We ran evGW0@r2SCAN on orthorhombic SnSi7 (tin silicide) (Pmm2) and found that its calculated bandgap is 0.87 eV.
When Ag2InGaTe4 (I-42m) is calculated with TASK, the calculated bandgap is 0.58 eV. When AgGa0.5In0.5Te2 (alloy, I-42d) is measured, the band gap is 1.16 eV (film, 295 K, optical absorption edge).